We ran DFT (LDA) on the (110) surface plane of periclase (magnesium oxide) (18.0 Å thin film) and found that its calculated energy gap is 2.24 eV. Measurements on bulk MgO (Fm-3m) find a band gap of 8.0 eV (probably optical gap). We ran PET-OMat-S (machine-learned potential) on Al-site Ge (Ge_{Al}) (next to 6 Al and 6 Ti) in AlNbTiC in No. 187 (1 of 8 replaced) and found that its ΔE_sub is -0.42 eV. When P-site Si (Si_{P}) in SnNaP in No. 36 (at a (10-10) biaxial strain of +1% (ordered structure's axes), site fraction 1/8) is calculated with SCAN (remark: doubtful: it includes the strain energy of another functional's geometry), the ΔE_sub is 1.75 eV. When a neutral In vacancy (Va_{In}) in indium (In) in No. 166 (27-atom supercell) is calculated with DFT (LDA) (remark: doubtful), the DOS near E_F (about ±0.4 eV) is 0.468 states/eV per atom. When a (001) film of W2Mo5 (about 10 Å thick ({411} on the underlying cubic axes), with Ru for the outermost Mo) is calculated with DFT-PBE, the workfunction is 4.25 eV. We ran PBE+D3(BJ) on Br-site Cl (Cl_{Br}) in VPBr in No. 186 (1 of 8 replaced) and found that its M_tot per cell is 3.602 μ_B and its largest local spin magnetic moment μ_spin is 0.335 μ_B. We ran DFT-PBE on the (10-10) surface plane of potassium hexafluorotitanate (K2TiF6) in No. 164 (10.1 Å thin film) and found that its γ_surf is 0.17 J/m2. We ran DFT-r2SCAN on the Ga3ScC3(11-20) surface in No. 187 (6.9 Å thin film) and found that its ionization energy is 3.82 eV. When HgMgSe2 in No. 156 is calculated with DFT (LDA), the calculated minimum direct band gap is 0.184 eV. We ran DFT-PBEsol on CoFe in R-3m and found that its atomic volume is 10.9 A^3/atom. When CoFe (Pm-3m) is measured, the volume is 11.66 Å³/atom (diffraction). We ran PET-OMAD-S (machine-learned potential) on the (100) surface of GaAl2 in C2/m (21.0 Å film) and found that its γ_surf is 0.71 J/m2. We ran DFT-PBEsol on neutral B at an interstitial site (B_{i}) in cubic Laves phase yttrium dialuminide (24-atom supercell) and found that its largest displacement magnitude among host-lattice atoms is 0.533 angstrom. When a neutral vacant S site (Va_{S}) (site 2 of 2) in a sheet of arsenic trisulfide (As2S3) (30-atom supercell) is calculated with revPBE+D3(BJ), the ionization energy is 5.69 eV. We ran HSE06@PBE on a sheet of Mo2S3Se in C2/m (3 layers) (remark: doubtful) and found that its EA is 3.66 eV. When a (0001) film of Ti3In (about 7 Å thick, with Ga for the outermost In) is calculated with DFT-PBEsol, the mean distance to the closest neighbouring atom is 2.830 angstrom, the thickness excluding van der Waals radii is 4.567 angstrom and the minimum distance d_min from a substitution site to any atom in the rest of the slab is 2.835 angstrom. We ran DFT-HSE06 on a nanosheet of β-zirconium nitride chloride (2L) and found that its calculated energy gap is 2.86 eV. In experiments on bulk ZrNCl (R-3m), the band gap is 3.0 eV. When O-site Cl (Cl_{O}) (site 2 of 3) in θ-alumina (1 of 18 replaced) is calculated with PBE+D3, the calculated max. energy gap near E_F is 3.925 eV and the calculated energy gap between occupied and unoccupied states is 0.000 eV. In experiments on undoped Al2O3 (θ, C2/m), the band gap is 7.4 eV. When Mo2Ta3C5 in No. 71 is calculated with revPBE, the atomic volume is 11.0 A^3/atom. We ran PET-OMat-S (machine-learned potential) on the MoWGe2Si2(010) surface in No. 8 (8.2 Å thin film) and found that its γ_surf is 2.12 J/m2. When GaAl3As2Sb2 in No. 156 is calculated with PET-MAD-S 1.6 (machine-learned potential), the Voigt–Reuss–Hill shear modulus is 32.65 GPa, the Young's modulus (Voigt–Reuss–Hill average) is 82.70 GPa, the stiffness matrix element C11 is 104.1 GPa, the stiffness matrix element C12 is 40.21 GPa, the stiffness matrix element C13 is 28.58 GPa and the stiffness matrix element C33 is 128.3 GPa. When AlGa3Sb2As2 in Fmm2 is calculated with DFT-PBE, the mean interatomic distance between gallium and its 4 nearest neighbouring atoms is 2.595 angstrom. When P substituting for S (site 3 of 4) in HfSnS4 in P3m1 (1 in 16) is calculated with DFT-r2SCAN (remark: doubtful: it includes the strain energy of another functional's geometry), the ΔE_sub is 3.00 eV. When a neutral Te vacancy (site 2 of 3) in a sheet of Bi4SeTe5 (20-atom cell) is calculated with DFT-PBE (remark: doubtful), the ionization energy is 4.83 eV. When the (111) surface plane of cesium platinum iodide (Cs2PtI6) in No. 225 (13.0 Å thin film) is calculated with DFT-PBE, the ionization energy is 5.39 eV.